DFT results

With EAM (force field), we obtain for Fe$_2$Pt$_2$Ni$_3$ (space group Cmmm) (under uniaxial strain of -0.5% in the [100] direction) a mean atomic volume of 12 Å³/atom. Calculations on HfSc$_3$Ru$_6$Ni$_2$ (space group R3m) with PET-OMat-S (machine-learned potential) yield a mean atomic volume of 16 Å³/atom. Calculations on strontium iron niobate (Sr$_2$FeNbO$_6$) (space group Fm$\bar{3}$m) with DFT (PBEsol) yield a mean atomic volume of 12 Å³/atom. With r2SCAN meta-GGA, we obtain for Sc$_2$GeSe$_4$ (space group P1) (ordered P1 structure with 61% unlike-atom pairs) a mean atomic volume of 24 Å³/atom. Calculations on TiCo$_2$NiSi$_5$ (space group P3m1) with GFN1-xTB (tight binding) yield a mean atomic volume of 14 Å³/atom. With rev-vdW-DF2, we obtain for Ga2Bi2Te5 (space group P-3m1) a mean atomic volume of 30 Å³/atom. With DFT (PBEsol), we obtain for Al$_6$VCrMn$_8$ (space group I4/mmm) (remark: doubtful) a mean atomic volume of 12 Å³/atom. Calculations on Y3Sc3Ga2N8 (space group R3m) with PET-OMat-S (machine-learned potential) yield a mean atomic volume of 12 Å³/atom. With HSE06 hybrid DFT, we obtain for ErTi$_3$N$_4$ (space group P6$_3$/mmc) a mean atomic volume of 10 Å³/atom. Calculations on Ca3PtCu (space group P21/m) with r2SCAN meta-GGA yield a mean atomic volume of 25 Å³/atom. Calculations on Hg3Cd5S7Se (space group P3m1) with AM05 yield a mean atomic volume of 26 Å³/atom. Calculations on Cs$_2$ZnClI$_3$ (space group Immm) with HSE06 hybrid DFT yield a mean atomic volume of 42 Å³/atom. With DFT (PBEsol), we obtain for RbLi2SbCl6 (space group #148) a mean atomic volume of 29 Å³/atom. With PET-OMat-S (machine-learned potential), we obtain for KInP2S7 (space group C2) (at 0.5 GPa) a mean atomic volume of 26 Å³/atom. Measurements on KInP2S7 (C2) at ambient pressure find a volume of 24.74 Å³/atom (diffraction). Calculations on Cu2Te (space group Cmcm) (-2% biaxial strain in the (010) plane) with r²SCAN+D4+SOC yield a mean atomic volume of 19 Å³/atom. Calculations on Cs$_2$SH$_2$Br$_4$ (space group I4/mmm) with PET-MAD-S 1.6 (machine-learned potential) yield a mean atomic volume of 33 Å³/atom. Calculations on orthorhombic barium titanate with AM05 yield a mean atomic volume of 13 Å³/atom. Experimentally, BaTiO3 (Amm2) has a volume of 12.87 Å³/atom (diffraction). Calculations on AlN (space group F-43m) (at 6 GPa) with DFT-LDA yield a mean atomic volume of 10 Å³/atom. Measurements on AlN (P63mc) at ambient pressure find a volume of 10.43 Å³/atom (diffraction). With r²SCAN+D3(BJ), we obtain for BaGa$_2$PbO$_6$ (space group R$\bar{3}$) a mean atomic volume of 16 Å³/atom. Calculations on SbGaSeTe$_2$ (space group R3m) with vdW-DF-C09 yield a mean atomic volume of 28 Å³/atom. Calculations on 1T-zirconium diselenide (external pressure of 0.5 GPa) with r²SCAN+rVV10 yield a mean atomic volume of 25 Å³/atom. Calculations on K2BaCd2Te4 (space group C2/m) with DFT (PBEsol) yield a mean atomic volume of 38 Å³/atom. Calculations on AgSe$_2$O$_5$ (space group C2/c) with r²SCAN+D3(BJ) yield a mean atomic volume of 15 Å³/atom. Calculations on chalcopyrite copper aluminum diselenide ((100) plane strained biaxially by -1.5%) with DFT (PBEsol) yield a mean atomic volume of 21 Å³/atom. Measurements on unstrained CuAlSe2 (I-42d) find a volume of 21.54 Å³/atom (diffraction).